Simulation summary

Task: estimate the rev-vdW-DF2 result for tetragonal As₂LaNi (P4/nmm, tetragonal).
Answer: calculated band-gap energy 0.0 eV

Task: estimate the r2SCAN+D3(BJ) result for orthorhombic BrH₃Pb (Cmc2₁, orthorhombic) (7.5 GPa) (remark: doubtful).
Answer: directionally averaged hole effective mass (harmonic mean) 0.657 mₑ

Q: What does AM05 give for Sc2VAlO6 (R3) (remark: doubtful: it includes the strain energy of another functional's geometry)?
A: The enthalpy of formation is -3.1 eV/atom.

Q: What does PBEsol give for tetragonal AuCrRh₆ (P4/mmm, tetragonal)?
A: The mass per unit volume is 13.18 g/cm^3, the mean nearest-neighbor separation is 2.622 Å, the lattice constant a is 3.783 Å, the unit cell dimension c is 7.624 Å and the average of the 12 shortest interatomic distances from the Au site is 2.737 Å.

Task: estimate the M06-SX result for Si3ZrO8 (P-42m).
Answer: calculated min. direct gap 6.584 eV

Task: estimate the r2SCAN result for orthorhombic Al₂LaO₆Y (Imm2, orthorhombic) (uniaxial strain ∥ [100]: +1.6%).
Answer: longest Al bond length in the first coordination shell 1.916 Å and mean lateral strain ε_lat -0.328 %

Task: estimate the GW (G₀W₀@PBE) result for orthorhombic STO (Amm2, orthorhombic).
Answer: calculated band-gap energy 3.4 eV
In experiments on SrTiO3 (cubic perovskite, Pm-3m), the band gap is 3.2 eV.

Q: What does BEEF-vdW give for orthorhombic B₂Ni₃Pd (Fmm2, orthorhombic) (uniaxial strain ∥ [100]: +2%)?
A: The density of states within about 0.2 eV of the Fermi energy is 0.574 states/eV per atom, the elastic strain energy is 2.485 meV/atom and the uniaxial stress σ (positive in tension) is 4.251 GPa.

Task: estimate the HSE06 result for In3Ga3NP4As (P1) (+1.5% biaxial strain in the (010) plane, other dimensions held).
Answer: calculated band-gap energy 0.9 eV

Task: estimate the r2SCAN result for trigonal HfP₂Sb₂Zr₃ (P3m1, trigonal) (ε_biax = -1% in the (101̄0) plane).
Answer: density of states within about 0.2 eV of the Fermi energy 0.238 states/eV per atom, elastic strain energy 2.839 meV/atom and average in-plane stress (tensile positive) -2.206 GPa

Q: What does r2SCAN give for tetragonal AgAsLi₂Te₄ (I4̄2m, tetragonal)?
A: The mass per unit volume is 4.839 g/cm^3, the mean nearest-neighbor separation is 2.652 Å, the lattice constant a is 6.330 Å, the unit cell dimension c is 12.11 Å and the average of the 4 shortest interatomic distances from the Li site is 2.695 Å.

Task: estimate the MACE-MPA-0 (machine-learned potential) result for trigonal C₃Y₂Zr (P3̄m1, trigonal).
Answer: bulk modulus K 137 GPa

Task: estimate the PBEsol result for trigonal C₄MoSi₂Zr (P3m1, trigonal) (P3m1 chemical order, 10% hetero-pairs).
Answer: energy relative to the P3m1 ordering with 40% unlike pairs -100.5 meV/atom

Task: estimate the MACE-MPA-0 (machine-learned potential) result for Hf3FeRh2 (P4/mmm).
Answer: volume per atom 17 Å³ per atom

Q: What does r2SCAN give for rhombohedral bismuth (+1.5% [112̄0] uniaxial strain, lateral dimensions fixed)?
A: The elastic strain energy is 1.631 meV/atom and the uniaxial stress σ (positive in tension) is 0.982 GPa.

Task: estimate the PBEsol result for cubic CoCuRhTa (F4̄3m, cubic).
Answer: c44 126.8 GPa and ν_H 0.401

Task: estimate the HSE06+D3 result for rhombohedral GeH₄I₃N (R3, rhombohedral) (remark: doubtful: two programs disagree under rev-vdW-DF2).
Answer: unit cell dimension c 11.97 Å and average of the 2 shortest interatomic distances from the I site 2.710 Å

Task: estimate the HSE06 result for tetragonal Eu₄MgSr (P4/mmm, tetragonal).
Answer: magnetization M 5.0 μ_B/atom

Task: estimate the N12 result for rhombohedral Ni₂Ru₃Si₅ (R3̄m, rhombohedral).
Answer: density of states within about 0.2 eV of the Fermi energy 0.752 states/eV per atom

Task: estimate the r2SCAN result for monoclinic F₈Ga₂Ti (C2/m, monoclinic).
Answer: enthalpy of formation -3.0 eV/atom

Task: estimate the BEEF-vdW result for Cr2Ru3Ga (P4/mmm).
Answer: density of states within about 0.2 eV of the Fermi energy 0.887 states/eV per atom, spin polarization P close to the Fermi level 76.16 %, largest atomic spin magnetic moment 1.621 μ_B, magnetocrystalline anisotropy per atom (positive favours an easy axis over an easy plane) 0.019 meV/atom, E_MCA/V (easy axis positive) 0.235 MJ/m³ and orbital moment m_orb of the most strongly magnetic element 0.019 μ_B

Task: estimate the CHGNet 0.3.0 (machine-learned potential) result for trigonal Ca₂CoO₂S₂Zn (P3m1, trigonal) (remark: without LO-TO splitting).
Answer: highest optical phonon frequency at Γ 483 cm^-1

Q: What does PBEsol give for orthorhombic Ga₃Ir₃NbTa₂ (Amm2, orthorhombic) (Amm2 chemical order, 67% hetero-pairs)?
A: The density of states within about 0.4 eV of the Fermi energy is 0.373 states/eV per atom and the energy relative to the Amm2 ordering with 0% unlike pairs is 0.108 meV/atom.

Task: estimate the HSE06+D3(BJ) result for C2H5N3O3 (Cc) (at 1 GPa).
Answer: calculated min. direct gap 4.808 eV

Task: estimate the HISS result for Ca2NiN2 (C2/m) (-0.5% uniaxial strain along [010]).
Answer: volume per atom 15 Å³ per atom
Experiment gives unstrained Ca2NiN2 (I4/mmm) a volume of 15.56 Å³/atom (297 K, diffraction).

Task: estimate the vdW-DF result for tetragonal BCoFe₂Mg (P4/mmm, tetragonal).
Answer: magnetization M 0.8 μ_B/atom

Task: estimate the r2SCAN result for cubic CGe₇ (P4̄3m, cubic).
Answer: enthalpy of formation 0.3 eV/atom

Task: estimate the optB88-vdW result for 1T-tantalum(IV) sulfide (P3̄m1, trigonal).
Answer: enthalpy of formation -1.3 eV/atom
Experiment gives TaS2 (phase not stated) a formation enthalpy of -354 kJ/mol (298.15 K).

Q: What does vdW-DF-cx give for L12 CoPt₃ (+2% biaxial strain in (110), no Poisson relaxation)?
A: The calculated band-gap energy is 0.0 eV.

Task: estimate the BEEF-vdW result for monoclinic AuBa₄Pt (C2/m, monoclinic).
Answer: volume per atom 49 Å³ per atom

Q: What does PET-OMat-S (machine-learned potential) give for Ru3PtAl4 (R-3m) (-0.75% biaxial strain in the (0001) plane)?
A: The volume per atom is 14 Å³ per atom.

Q: What does HSE06@PBE give for tetragonal sodium bismuth sulfide (I4₁/amd, tetragonal) (uniaxial strain ∥ [110]: +1%)?
A: The calculated min. direct gap is 1.241 eV.
Measurements on NaBiS2 (alloy, Fm-3m) find a band gap of 1.4 eV (nanostructure, optical absorption).